DFT results

CsRbLi$_2$Zn$_2$O$_4$ (C222), +2% [001] uniaxial strain | GGA-PBEsol | average volume per atom: 14.5 Å^3/atom
BeHgZn2S4 (R3m), -1.5% uniaxial strain parallel to [1-100] | PET-OMAD-S+D3(BJ) (machine-learned potential) | average volume per atom: 18.6 Å^3/atom
CdHgTe2 (R3m) | vdW-DF2 | average volume per atom: 40.7 Å^3/atom
Zr$_3$PdPt$_2$Zn$_3$In$_3$ (Imm2) | PET-OMAD-S (machine-learned potential) | average volume per atom: 17.5 Å^3/atom
NiTaO$_4$ (I$\bar{4}$m2) | r²SCAN+rVV10 (remark: doubtful: a missing or small moment may come from starting with too little spin, or none) | average volume per atom: 11.3 Å^3/atom
Rb3CuI2 (Immm), +1.5% biaxial strain in the (001) plane | LDA+U | average volume per atom: 43.6 Å^3/atom
MgBe$_2$F$_6$ (P$\bar{3}$1m) | PET-MAD-S 1.6+D3(BJ) (machine-learned potential) | average volume per atom: 8.3 Å^3/atom
Zr$_4$CuGa (I422) | GGA-PBEsol | average volume per atom: 19.0 Å^3/atom
HfPdNi (I4mm) | optPBE-vdW | average volume per atom: 15.9 Å^3/atom
Ti$_2$NbAl$_9$ (Fmmm) | rev-vdW-DF2 | average volume per atom: 16.0 Å^3/atom
manganese fluorotitanate (Fm$\bar{3}$m), -2% [111] uniaxial strain | PBEsol+U | average volume per atom: 15.5 Å^3/atom
SnBi$_2$Te$_4$ (R$\bar{3}$m) | SCAN+rVV10 | average volume per atom: 33.5 Å^3/atom
inverse Heusler Mn$_2$RuSn (F$\bar{4}$3m), (111)-plane biaxial strain: -0.5% | BEEF-vdW | average volume per atom: 15.7 Å^3/atom
rubidium hexafluorotantalate(V) (Fm$\bar{3}$m), +1% [001] uniaxial strain | r²SCAN | average volume per atom: 26.5 Å^3/atom
BaSr$_3$Li$_4$Sb$_4$ (C2/m) | r²SCAN | average volume per atom: 29.2 Å^3/atom
bismuth oxyselenide (I4/mmm), pressure: 5 GPa | r²SCAN | average volume per atom: 17.7 Å^3/atom; vs lab value: Bi2O2Se (I4/mmm) at ambient pressure: volume 18.49 Å³/atom (diffraction)